First-principles data

crystal & symmetry & case & expt. & functional & result \\
\hline
layered perovskite strontium orthotitanate & - & biaxially strained by -0.75% in the (100) plane & unstrained Sr2TiO4 (I4/mmm): density 4.7 g/cm³; unstrained Sr2TiO4 (tetragonal layered perovskite, I4/mmm): a = 3.879, c = 12.593 Å (powder, from SrCO3 + TiO2, annealed 1100 C, X-ray diffraction) & DFT-r2SCAN & cell length c 12.49 Å; ρ 5.064 g/cm^3; average nearest-neighbor distance 2.096 Å; shortest Ti–neighbor distance in the first coordination shell 1.930 Å; maximum first-shell Ti–neighbour separation r_max 1.979 Å; (100) out-of-plane strain 0.446 % \\
LiAsF6 & R-3 & +2% biaxial strain in the (10-10) plane & unstrained LiAsF6 (R-3): a = 5.016, c = 13.028 Å (powder XRD) & DFT-PBE & cell length c 13.54 Å; ρ 3.072 g/cm^3; average nearest-neighbor distance 1.810 Å; shortest F–neighbor distance in the first coordination shell 1.773 Å; maximum first-shell F–neighbour separation r_max 1.775 Å; (10-10) out-of-plane strain -0.723 % \\
Zr2Nb3C2N3 & R3m & +1% biaxial strain in the (11-20) plane & - & DFT-r2SCAN & cell length c 39.38 Å; ρ 7.490 g/cm^3; average nearest-neighbor distance 2.238 Å; shortest Nb–neighbor distance in the first coordination shell 2.199 Å; maximum first-shell Nb–neighbour separation r_max 2.345 Å; (11-20) out-of-plane strain -0.629 % \\
In5P4Sb & R3m & biaxially strained by +1% in the (11-20) plane & - & DFT-PBEsol & cell length c 52.73 Å; ρ 4.960 g/cm^3; average nearest-neighbor distance 2.580 Å; shortest Sb–neighbor distance in the first coordination shell 2.730 Å; maximum first-shell Sb–neighbour separation r_max 2.836 Å; (11-20) out-of-plane strain -0.817 % \\
Lu2AsPO8 & I-4m2 & biaxially strained by -1.6% in the (100) plane & - & DFT-PBEsol & cell length c 5.957 Å; ρ 7.003 g/cm^3; average nearest-neighbor distance 1.713 Å; shortest Lu–neighbor distance in the first coordination shell 2.140 Å; maximum first-shell Lu–neighbour separation r_max 2.355 Å; (100) out-of-plane strain 0.882 % \\
double perovskite strontium copper tungstate & - & [100] axis strained uniaxially by +3% & unstrained Sr2CuWO6 (I4/m): a = 5.429, c = 8.416 Å (300 K, neutron powder diffraction) & DFT-PBE & cell length c 8.387 Å; ρ 6.677 g/cm^3; average nearest-neighbor distance 2.088 Å; shortest Cu–neighbor distance in the first coordination shell 2.034 Å; maximum first-shell Cu–neighbour separation r_max 2.061 Å; average Poisson strain -1.287 % \\
stannite-type CZTSe & - & [100] axis strained uniaxially by +0.8% & unstrained Cu2ZnSnSe4 (stannite, I-42m): a = 5.684, c = 11.353 Å (XRD), density 5.67 g/cm³ (298 K) & DFT-r2SCAN & cell length c 11.39 Å; ρ 5.621 g/cm^3; average nearest-neighbor distance 2.440 Å; shortest Se–neighbor distance in the first coordination shell 2.409 Å; maximum first-shell Se–neighbour separation r_max 2.587 Å; average Poisson strain -0.304 % \\
NaMg14Nb & P-6m2 & +3% biaxial strain in the (11-20) plane & - & DFT-PBEsol & cell length c 10.46 Å; ρ 2.058 g/cm^3; average nearest-neighbor distance 3.068 Å; shortest Nb–neighbor distance in the first coordination shell 3.028 Å; maximum first-shell Nb–neighbour separation r_max 3.230 Å; (11-20) out-of-plane strain -1.902 % \\
MgZnGe2O6 & R3 & [11-20] axis strained uniaxially by +1.2% & - & DFT-PBEsol & cell length c 13.80 Å; ρ 5.543 g/cm^3; average nearest-neighbor distance 1.905 Å; shortest Zn–neighbor distance in the first coordination shell 1.988 Å; maximum first-shell Zn–neighbour separation r_max 1.999 Å; average Poisson strain -0.338 % \\
InGa4P3As2 & R3m & biaxially strained by +2% in the (10-10) plane & - & DFT-PBEsol & cell length c 49.67 Å; ρ 4.644 g/cm^3; average nearest-neighbor distance 2.411 Å; shortest P–neighbor distance in the first coordination shell 2.375 Å; maximum first-shell P–neighbour separation r_max 2.507 Å; (10-10) out-of-plane strain -1.198 % \\
4H-silicon carbide & - & biaxially strained by -0.5% in the (10-10) plane & unstrained SiC (4-layer polytype, P63mc): density 3.18 g/cm³ (ceramic, sintered, mixed 4H/6H, powder with 0.38 wt% O); unstrained SiC (4H, P63mc): a = 3.073, c = 10.053 Å (300 K, X-ray diffraction) & DFT-PBEsol & cell length c 10.04 Å; ρ 3.231 g/cm^3; average nearest-neighbor distance 1.882 Å; shortest Si–neighbor distance in the first coordination shell 1.881 Å; maximum first-shell Si–neighbour separation r_max 1.890 Å; (10-10) out-of-plane strain 0.180 % \\
Al2AsN & P4/mmm & -3% uniaxial strain along [100] & - & DFT (LDA) & cell length c 4.730 Å; ρ 4.517 g/cm^3; average nearest-neighbor distance 2.357 Å; shortest N–neighbor distance in the first coordination shell 2.357 Å; maximum first-shell N–neighbour separation r_max 2.365 Å; average Poisson strain 0.795 % \\
defect chalcopyrite ZnGa2S4 & I-4 & -1% uniaxial strain along [100] & unstrained ZnGa2S4 (defect chalcopyrite, I-4): a = 5.274, c = 10.44 Å (298 K, structure uncertain), density 3.8 g/cm³ (structure uncertain) & DFT-r2SCAN & cell length c 10.42 Å; ρ 3.794 g/cm^3; average nearest-neighbor distance 2.291 Å; shortest Ga–neighbor distance in the first coordination shell 2.283 Å; maximum first-shell Ga–neighbour separation r_max 2.286 Å; average Poisson strain 0.325 % \\
Zn2SeTe & P-4m2 & +0.5% biaxial strain in the (100) plane & - & DFT-PBEsol & cell length c 5.864 Å; ρ 5.552 g/cm^3; average nearest-neighbor distance 2.509 Å; shortest Te–neighbor distance in the first coordination shell 2.603 Å; maximum first-shell Te–neighbour separation r_max 2.607 Å; (100) out-of-plane strain -0.375 % \\
MoRu & P-6m2 & [11-20] axis strained uniaxially by +2% & - & DFT-PBEsol & cell length c 4.386 Å; ρ 11.36 g/cm^3; average nearest-neighbor distance 2.707 Å; shortest Mo–neighbor distance in the first coordination shell 2.707 Å; maximum first-shell Mo–neighbour separation r_max 2.795 Å; average Poisson strain -0.656 % \\
Zr3Si5C8 & P-4 & biaxially strained by +1.5% in the (100) plane & - & DFT (LDA) & cell length c 9.077 Å; ρ 4.336 g/cm^3; average nearest-neighbor distance 1.947 Å; shortest C–neighbor distance in the first coordination shell 1.893 Å; maximum first-shell C–neighbour separation r_max 2.156 Å; (100) out-of-plane strain -1.754 % \\